How well do first-principles methods describe Cs4Ti3S14 (C2/c)?

Volume
- calculated, r²SCAN+rVV10: 26.78 Å³/atom
- expt.: 26.74 Å³/atom (153 K, diffraction)